NaSr3SiS3 (space group Pban) / mBJ / calculated E_g^dir − E_g (mBJ): 0.34 eV
BaMn15S16 (space group Cm) / HSE / calculated VBM–CBM gap: 3.6 eV
Pd4S (space group P-42_1c) / r²SCAN / theoretical density: 10.20 g/cm^3 / E_hull (compound itself excluded from the hull): -2 meV atom⁻¹ / cohesive energy: 4.09 eV per atom / electronic density of states at the Fermi level N(E_F): 0.49 per eV per atom [measured: density = 10.27 g/cm³ (single crystal, 298 K)]
MnTeO5 (space group P21/c) / r2SCAN+U / formation energy per atom: -1.3 eV per atom
LiAgF6 (space group P-31c) / r2SCAN+rVV10 / bulk modulus B_0: 19 GPa
cubic YOF (space group F-43m) / PBE0 / calculated minimum vertical gap between the valence and conduction bands: 8.36 eV / theoretical density: 5.30 g/cm^3 / E_hull (compound itself excluded from the hull): 61 meV atom⁻¹ [measured: YOF (R-3m): band gap = 7.2 eV (powder); YOF (phase not stated): density = 5.18 g/cm³]
BaSrHfGeO6 (space group F-43m), (110) slab / r²SCAN / surface energy σ: 1.6 J/m^2
LiZnSiO3(OH) (space group P2_1) / HSE / calculated minimum vertical gap between the valence and conduction bands: 6.20 eV
MgZn3Se4 (space group P-43m), (331) surface / r²SCAN / surface energy σ: 0.6 J/m^2
H-type La2Si2O7 / HSE (remark: without LO-TO splitting) / top zone-centre optical mode: 1017 cm-1
LiCuZnTe2 (space group P3m1) / HSE / total magnetic moment per atom: 0.0 μB/atom
W3Te2Se4 (space group C2/c) / r2SCAN+rVV10 / total magnetic moment per atom: 0.0 μB/atom
PdAg4Au7 (space group P-3m1), (0001) slab / RPBE / CO adsorption energy using the revised PBE functional of Hammer, Hansen and Nørskov: 0.01 eV / COOH adsorption energy using the revised PBE functional of Hammer, Hansen and Nørskov: 0.24 eV / E_ads(CO) − E_ads(COOH) (RPBE): -0.23 eV
CsCl-type CaO, at: M / r2SCAN, harmonic / lowest zone-center optical phonon frequency from r2SCAN (imaginary modes shown as negative): 153 cm-1 / r2SCAN wavenumber of the highest optical mode at Γ excluding the non-analytical term: 153 cm-1 / DFT (r2SCAN) frequency of the lowest-lying period-doubling lattice mode (imaginary taken as negative): -128 cm-1 / wavenumber of the largest imaginary mode at the r²SCAN level (written as negative, 0 if absent): -128 cm-1 / phonon cutoff frequency from r2SCAN: 540 cm-1 / lowest phonon frequency at the M point (r2SCAN, negative if imaginary): -128 cm-1 [measured: CaO (Fm-3m): highest zone-centre phonon = 295 cm⁻¹ (infrared dielectric response)]
GdAlO3 (space group Ia-3) / r²SCAN / theoretical density: 6.41 g/cm^3 / E_hull (compound itself excluded from the hull): 74 meV atom⁻¹ / cohesive energy: 6.73 eV per atom [measured: GdAlO3 (perovskite, Pnma): density = 7.44 g/cm³ (from unit-cell volume)]
Mn9Pd10Ge8 (space group R3m), (01-12) slab / r²SCAN / surface energy σ: 1.2 J/m^2